DFT results

[PET-OMat-S+D3(BJ) (machine-learned potential)] HfSn2S6 (space group R-3), sheet, 1 layer: ΔHf = -0.79 eV per atom
[PBEsol] tetragonal Ni2BaAs2: cell parameter a = 4.067 Å, cell parameter along the c axis = 11.67 Å [experiment: a = 4.144, c = 11.633 Å (powder XRD)]
[PBE] ordered Cs0.5Rb0.5Cl0.5I0.5 (space group P4mm), neutral rubidium monovacancy (V_Rb), 32-atom cell: net μ_spin per cell = 0.998 Bohr magnetons, largest local spin magnetic moment μ_spin = 0.109 Bohr magnetons
[PBE] MoW2Si6(100) surface (space group C2/m), 17.6 Å film: computed Eg = 0.00 eV
[WC] In3AsSb2(100) surface (space group I-4m2), 6.8 Å film: computed min. direct gap = 0.515 eV
[B3LYP] Sc4AlInN6 (space group C2), Si substituting for N (site 1 of 3), 1 in 24 (remark: doubtful): computed widest band gap in the vicinity of the Fermi level = 1.179 eV
[PBEsol] Ti2GeNi3 (space group C2): cell parameter a = 4.354 Å, cell length b = 8.239 Å, cell parameter along the c axis = 5.425 Å, ρ_calc = 7.597 g/cc, mean nearest-neighbor separation = 2.444 Å, average distance between Ni and its 10 nearest neighbours = 2.581 Å
[PBE+D3] Ag2Mg, thin film exposing the (001) face, about 10 Å thick ({0001} on the underlying hexagonal axes): mean density of states in a window of roughly ±0.2 eV centred on EF = 0.313 states/eV per atom
[WC] MoNi3 (space group Pmmn), (100) surface, 6.4 Å film: mean density of states in a window of roughly ±0.2 eV centred on EF = 1.040 states/eV per atom
[PBEsol] In4AsP2N (space group P-42m): ρ_calc = 5.459 g/cc, mean nearest-neighbor separation = 2.360 Å, cell parameter a = 5.710 Å, cell parameter along the c axis = 5.693 Å, average distance between P and its 4 nearest neighbours = 2.538 Å, average distance between N and its 4 nearest neighbours = 2.242 Å
[LDA] ordered Cd0.5Hg0.5Te(11-20) surface (space group P3m1), 6.8 Å film: mean nearest-neighbor separation = 2.741 Å, slab thickness between the outermost nuclei = 4.921 Å, minimum interatomic distance = 2.719 Å
[PBEsol] NbTiZr2N4(010) surface (space group C2/m), 6.3 Å film: E_vac − EF = 2.74 eV
[PBE+U] NbRuO4 (space group Cmmm): magnetization M = 0.01 μB/atom
[RPBE] NiFeAs4(11-20) surface (space group R-3m), 8.2 Å film (remark: doubtful): mean density of states in a window of roughly ±0.2 eV centred on EF = 0.607 states/eV per atom
[PBEsol] IrPtSi2 (space group Pmn21), (100) surface, 5.3 Å film: mean density of states in a window of roughly ±0.4 eV centred on EF = 0.427 states/eV per atom
[PET-OMat-S (machine-learned potential)] SnNiCuAg(100) surface (space group Pmn21), 6.7 Å film: γ_surf = 0.90 J m-2
[PW91] WRh3 (space group P63/mmc), neutral N interstitial, under +1% of biaxial strain in the (0001) plane, 24-atom cell, Rh-rich (remark: doubtful: it includes the strain energy of another functional's geometry): defect formation enthalpy ΔHf = 1.19 eV
[PBE] rutile-type CaBr2 (space group P42/mnm), neutral Br vacancy, 24-atom cell (remark: doubtful): net μ_spin per cell = 0.000 Bohr magnetons, largest local spin magnetic moment μ_spin = 0.000 Bohr magnetons
[LDA] NiRuSi4 (space group P4/mmm), substitutional silver impurity at the ruthenium site (Ag_Ru), 1 in 4 (remark: doubtful: it includes the strain energy of another functional's geometry): substitution energy = 2.16 eV
[PBEsol] Ge5SiAsP5, neutral phosphorus monovacancy (V_P) (site 2 of 5) in a sheet, 36-atom cell, from the pure elements (remark: doubtful: it includes the strain energy of another functional's geometry): defect formation enthalpy ΔHf = 2.54 eV
[LDA] Ge2Si (space group Pm), substitutional gallium impurity at the silicon site (Ga_Si) (site 2 of 4), 1 in 8 (remark: doubtful: it includes the strain energy of another functional's geometry): substitution energy = 0.24 eV
[PBEsol] SrZn2AsSb (space group P3m1): computed Eg = 0.00 eV
[r²SCAN] NiCoAs2 (space group P-3m1): mean density of states in a window of roughly ±0.2 eV centred on EF = 0.616 states/eV per atom, average band velocity magnitude at EF = 4.627 10⁵ m/s
[SCAN] α-cristobalite GeO2(001) surface (space group P41212), 18.0 Å film: EA = 5.68 eV